Simulation summary

Task: estimate the PET-OMat-S (machine-learned potential) result for Pb2K (Fd-3m, No. 227).
Answer: volume 36.7 Å³/atom
Experimentally, Pb2K (P63/mmc) has a volume of 34.44 Å³/atom (diffraction).

Task: estimate the DFT (PBE) result for a neutral titanium-on-zirconium antisite defect (site 2 of 3) in ordered Zr0.75Ti1.25N (Amm2, No. 38) (24-atom cell).
Answer: density of states N(E) averaged over approximately EF ± 0.4 eV 0.545 states/eV per atom

Task: estimate the r²SCAN+rVV10 result for a sheet of rhombohedral graphite (C) (R-3m) (3 layers).
Answer: vacuum work function 4.33 eV
Experiment gives C (graphene, P63/mmc) a work function of 4.34 eV (monolayer, film).

Task: estimate the PBE+D3 result for a two-dimensional (2D) nanosheet of BiSb3Te6.
Answer: CBM depth below vacuum 4.01 eV

Q: What does WC give for the (100) surface of TiCrO4 (Pmn21) (4.4 Å film)?
A: The maximum local spin moment is 2.416 μ_B.

Task: estimate the r²SCAN+SOC result for a slab model of the (100) surface of Cu2ThGe2 (about 8 Å thick (on the ordered crystal's own axes), with Au for the outermost Cu) (remark: doubtful).
Answer: density of states N(E) averaged over approximately EF ± 0.2 eV 0.466 states/eV per atom

Task: estimate the DFT (PBE) result for CdZn3SSeTe2 (Pmm2, No. 25).
Answer: ΔEf -0.55 eV per atom

Q: What does DFT (PBEsol) give for the (001) surface plane of C54 titanium disilicide (4.3 Å film)?
A: The vacuum work function is 4.07 eV.
In the lab, TiSi2 (Fddd) shows a work function of 3.95 eV.

Q: What does B3LYP+D3(BJ)-ATM give for the (11-20) surface plane of ordered Sc0.5In0.5N (P3m1, No. 156) (7.1 Å film)?
A: The calculated minimum direct band gap is 2.784 eV.

Q: What does DFT (PBEsol) give for SnPb4Se4Te (R3m, No. 160)?
A: The volume is 28.8 Å³/atom.

Q: What does MACE-MPA-0 (machine-learned potential) give for an aluminum atom occupying a silicon lattice site (site 4 of 6) in ordered Ge0.4Si0.6 (Cm, No. 8) (1 in 18)?
A: The substitutional energy is 0.31 eV.

Q: What does rev-vdW-DF2 give for a slab model of the (11-20) surface of WHfC (about 8 Å thick, with Ta for the outermost Hf)?
A: The vacuum work function is 4.11 eV.